crystal & symmetry & case & method & remark & result & measured \\
\hline
NbSiC2 & P3m1 & - & PBE & - & D(E) averaged from about 0.4 eV below to about 0.4 eV above E$_{F}$ 0.366 states/eV per atom & - \\
Mo3ReS8 & Imm2 & -1% biaxial strain in the (001) plane & LDA & - & D(E) averaged from about 0.4 eV below to about 0.4 eV above E$_{F}$ 0.227 states/eV per atom; E$_{strain}$ 1.602 meV atom⁻¹; mean biaxial stress (tension positive) -1.665 GPa & - \\
In$_{6}$GaSb$_{7}$ & No. 160 & - & PBE & doubtful & D(E) averaged from about 0.4 eV below to about 0.4 eV above E$_{F}$ 0.057 states/eV per atom & - \\
BaCo2AsPO8 & R3 & -3% biaxial strain in the (0001) plane & LDA & doubtful & D(E) averaged from about 0.4 eV below to about 0.4 eV above E$_{F}$ 0.298 states/eV per atom; spin polarization near E$_{F}$ -98.57 % & - \\
Ag$_{5}$CuSn$_{6}$ & No. 164 & - & WC & - & D(E) averaged from about 0.4 eV below to about 0.4 eV above E$_{F}$ 0.337 states/eV per atom & - \\
Ge$_{3}$As$_{4}$ & No. 176 & - & PBEsol & - & D(E) averaged from about 0.4 eV below to about 0.4 eV above E$_{F}$ 0.287 states/eV per atom & - \\
Ni$_{7}$Al$_{2}$Ga$_{2}$ & No. 187 & in the Ni$_{7}$Al$_{2}$Si$_{2}$ lattice & PBE & - & D(E) averaged from about 0.4 eV below to about 0.4 eV above E$_{F}$ 0.584 states/eV per atom & - \\
PbSiGe2 & P1 & - & PBEsol & - & D(E) averaged from about 0.4 eV below to about 0.4 eV above E$_{F}$ 0.125 states/eV per atom & - \\
MnPd & No. 12 & - & PBE & - & D(E) averaged from about 0.4 eV below to about 0.4 eV above E$_{F}$ 0.724 states/eV per atom; largest on-site spin moment 3.451 Bohr magnetons & MnPd (P4/mmm): ordered moment 4.4 μB (for Mn, neutron diffraction) \\
TaVN$_{2}$ & No. 174 & uniaxial strain ε = -0.75% along [1$\bar{1}$00] & LAK & doubtful & D(E) averaged from about 0.4 eV below to about 0.4 eV above E$_{F}$ 0.242 states/eV per atom & - \\
WNb3Se7Te & P3m1 & -1.5% biaxial strain in the (0001) plane & r2SCAN+D3(BJ) & doubtful & D(E) averaged from about 0.4 eV below to about 0.4 eV above E$_{F}$ 0.562 states/eV per atom & - \\
CrN & No. 139 & - & revPBE & - & D(E) averaged from about 0.4 eV below to about 0.4 eV above E$_{F}$ 0.462 states/eV per atom; largest on-site spin moment 2.431 Bohr magnetons & CrN (orthorhombic antiferromagnetic, Pnma): ordered moment 2.36 μB (for Cr, neutron diffraction) \\
Mn$_{3}$Co$_{6}$Ga$_{2}$Sn & No. 164 & under uniaxial strain of -3.6% in the [0001] direction, other dimensions fixed & PBEsol & - & D(E) averaged from about 0.4 eV below to about 0.4 eV above E$_{F}$ 0.521 states/eV per atom; largest on-site spin moment 2.801 Bohr magnetons; stress along the uniaxial loading direction (positive for tension) -16.86 GPa & - \\
RuMn3S8 & R-3 & - & optB88-vdW & - & D(E) averaged from about 0.4 eV below to about 0.4 eV above E$_{F}$ 0.437 states/eV per atom; spin polarization near E$_{F}$ -92.28 %; largest on-site spin moment 1.093 Bohr magnetons & - \\
Hf$_{2}$NbN$_{3}$ & No. 65 & - & PBEsol & doubtful & D(E) averaged from about 0.4 eV below to about 0.4 eV above E$_{F}$ 0.378 states/eV per atom & - \\
Pt$_{5}$Ni$_{3}$Ge$_{2}$Si$_{6}$ & No. 6 & uniaxial strain ε = +1.5% along [100] & PBE & - & D(E) averaged from about 0.4 eV below to about 0.4 eV above E$_{F}$ 0.308 states/eV per atom; E$_{strain}$ 1.970 meV atom⁻¹; stress along the uniaxial loading direction (positive for tension) 2.766 GPa & - \\